1. monoclinic Cu2ZnSiS2Te2 in C2: r2SCAN volume per atom 21.9 Å^3/atom
2. SrMo2SiGeC in P4mm: MACE-MPA-0 (machine-learned potential) maximum zone-centre vibrational frequency of the computational cell 569.0 cm⁻¹, mixing energy relative to SrMo2Si2C and SrMo2Ge2C in the P4/mmm structure -2.057 meV/atom
3. rhombohedral Pb4MgSe5 in R-3m: PET-OMAD-S (machine-learned potential) elastic constant C44 38.31 GPa, Poisson's ratio ν_H in the Hill approximation 0.302, longitudinal sound velocity v_l (polycrystalline) 3.240 km s⁻¹, polycrystalline transverse sound velocity 1.727 km s⁻¹, Θ_D (elastic) 192.0 K
4. trigonal WCdInF6 in P312: PET-OMat-S (machine-learned potential) (remark: doubtful: it relaxed to a cell whose proportions differ from the given one's by over 8%) frequency of the lowest Γ-point optical mode (negative values denote imaginary frequencies) 15.56 cm⁻¹
5. zinc-blende BeS, uniaxial strain ε = +2% along [110]: r2SCAN (remark: without LO-TO splitting) highest optical phonon frequency at Γ 556 cm⁻¹
6. AlCrO2Cl2 in Pmm2: HSE06+D3 frequency of the lowest Γ-point optical mode (negative values denote imaginary frequencies) 107.2 cm⁻¹
7. tetragonal B2CS in I-42d: PBEsol Θ_D (elastic) 1325 K
8. monoclinic CrFe2I6 in C2/m: r²SCAN+rVV10 mean distance d_avg of the 6 nearest atoms from the Cr site 2.867 Å
9. tetragonal BaSrCa2Ni4Si4 in I4mm: HSE06 calculated bandgap energy 0.00 eV
10. monoclinic LaSO3Cl in P2_1/m: PBEsol isotropic shear modulus μ (Hill approximation) 13.77 GPa, Young's modulus E in the Hill approximation 37.39 GPa, maximum zone-centre vibrational frequency of the computational cell 991.1 cm⁻¹, Poisson's ratio ν_H in the Hill approximation 0.358, longitudinal sound velocity v_l (polycrystalline) 4.432 km s⁻¹, polycrystalline transverse sound velocity 2.086 km s⁻¹
11. cubic BaSrZnMoO6 in F-43m: DD-PBE0 calculated bandgap energy 3.97 eV
12. Si-III, under 3 GPa: PBEsol (remark: doubtful: two programs disagree under PBEsol; metallic, and in good metals electrons carry most of the heat; the lattice part leaves out scattering by electrons, so may be too high) mean phonon thermal conductivity κ_ph at a temperature of 300 K 11.63 W m-1 K-1, κ_l,avg (300 K, no isotope scattering) 11.76 W m-1 K-1; vs observed: Si (Ia-3) at ambient pressure: thermal conductivity 20 W/(m K) (polycrystal, 300 K, measured total)
13. tetragonal Ba2MgF6 in I4/mmm: PBEsol+D3 frequency of the lowest Γ-point optical mode (negative values denote imaginary frequencies) 80.01 cm⁻¹
14. trigonal Hf2N2S in P-3m1, uniaxial strain ε = +2.25% along [0001]: PBE0 calculated minimum vertical band gap 3.826 eV
15. LuSeF in Cmcm: LDA (remark: doubtful: it includes the strain energy of another functional's geometry) E − E(P4/nmm) 13.24 meV/atom
16. trigonal MgO in P3m1, same cell size and shape as ZnO: HSE06 calculated minimum vertical band gap 5.219 eV; vs observed: unstrained MgO (Fm-3m): band gap 7.77 eV